First-principles data

Compound  Symmetry  measured  Method  Result
KLaGeS4  #4  -  r²SCAN+rVV10  bulk modulus 25 GPa
Hf3Co4Ge2Si2  #71  -  r2SCAN  log moment slope with log volume 4.54; hydrostatic bulk modulus 179 GPa
Ca3NiSi3 (calcium nickel silicide)  #12  -  r2SCAN  volume 21.0 Å³ per atom
La6RhGe2S14  P1  -  r2SCAN  bulk modulus 63 GPa
CeSi5 (cerium silicide)  #71  -  r2SCAN  plasma frequency 5.11 eV; rms Fermi velocity 5.79 ×10⁵ m/s; resistivity times mean free path 12.4 ×10⁻¹⁶ Ω m²; lowest plasma frequency 3.89 eV; highest plasma frequency 5.64 eV; resistivity times mean free path along best axis 10.6 ×10⁻¹⁶ Ω m²
Mg6IrPd5 intermetallic  #65  -  r2SCAN  reflectance (450 nm) 56 %; reflectance (550 nm) 62 %; reflectance (633 nm) 64 %; reflectance (650 nm) 64 %
Se  #19  Se (P3121): refractive index = 3 (at 589 nm, in the basal plane, uniaxial form); Se (trigonal, P3121): refractive index = 3.4 (single crystal, at 10600 nm, along c)  r²SCAN+rVV10 shifted to the HSE06 gap  refractive index at 589 nm (along a) 3.06; refractive index at 589 nm (along b) 3.06; refractive index at 589 nm (along c) 2.94
Co3Sn5Ge (cobalt tin germanide)  #12  -  r2SCAN  shear modulus 47.2 GPa; Young's modulus 120 GPa; Poisson ratio 0.27; density 7.54 g/cm³; hydrostatic bulk modulus 85.1 GPa; universal anisotropy index 2.3
TlScSnCl6 (thallium scandium tin chloride)  #149  -  r²SCAN+rVV10 shifted to the HSE06 gap  onset of direct absorption at 1 per μm 4.15 eV; computed onset above band gap 0.14 eV; onset of direct absorption at 10 per μm 4.15 eV; direct absorption at 589 nm 0.00 per μm; efficiency of an ideal solar cell 0.5 μm thick by direct absorption 0.0 %
CsZnP3O9  #146  -  r2SCAN  electrons per atom (filled shells, O 2p) 5.1; band centre from the valence band top (filled shells, O 2p) -2.85 eV
ZnVO3  P-1  -  r²SCAN+U  Curie temperature 25 K; mean field temperature 41 K; Curie Weiss temperature 41 K; magnon bandwidth 39 meV; spin wave stiffness 28 meV Å²; exchange stiffness 0.22 pJ/m
FePd3 intermetallic  #59  FePd3 (Cu3Au type, Pm-3m): saturation moment per atom = 1.1 μB (polycrystal, atomically ordered, extrapolated to 0 K, magnetisation)  r2SCAN  magnetisation 0.86 T; spin polarisation at Fermi level -32 %
S2Br2  #41  volume = 30.02 Å³/atom (diffraction)  r²SCAN+rVV10  volume 28.6 Å³ per atom
Nb14RhSn intermetallic  #65  -  r2SCAN  reflectance (450 nm) 54 %; reflectance (550 nm) 61 %; reflectance (633 nm) 64 %; reflectance (650 nm) 65 %
Cs2InCrF6 (cesium indium chromium fluoride)  #225  -  r²SCAN+U  distance to the next valence band of its spin 0.29 eV
Ca2TeSe  #166  -  r²SCAN+rVV10  electron mass (in the ab plane) 0.38 m_e; electron mass (along c) 0.39 m_e
K2NaHgCl5 (potassium sodium mercury chloride)  #36  -  r²SCAN+rVV10  mean Bader basin volume (K) 21.1 Å³; mean Bader basin volume (Na) 9.5 Å³; mean Bader basin volume (Hg) 20.5 Å³; mean Bader basin volume (Cl) 33.5 Å³
Zr6AlSn2  P-62m  -  r2SCAN  volume 22.5 Å³ per atom
Sr2MnCrO6 (strontium manganese chromium oxide)  #123  -  r²SCAN+U  states at the Fermi level 0.26 per eV per atom
MnAl2Te4 (manganese aluminum telluride)  #111  -  r²SCAN+rVV10  mean Bader charge (Mn) 0.95 e; mean Bader charge (Al) 1.98 e; mean Bader charge (Te) -1.23 e
SrNiCu2Ga4 intermetallic  #166  -  r2SCAN  width of hyperbolic range 0.41 eV; mean interband ε2 from 800 to 2500 nm 25
NaLa2SbO6  R-3  -  r2SCAN  hole mass (in the ab plane) 1.7 m_e; hole mass (along c) 2.3 m_e
C14H7F4NO  P-1  -  r²SCAN+rVV10 shifted to the HSE06 gap  onset of direct absorption at 1 per μm 2.80 eV; computed onset above band gap 0.00 eV; onset of direct absorption at 10 per μm 2.80 eV; direct absorption at 589 nm 0.00 per μm; efficiency of an ideal solar cell 0.5 μm thick by direct absorption 5.7 %
Sr2Mg12Pt7 intermetallic  #174  -  r2SCAN  formation energy -0.76 eV per atom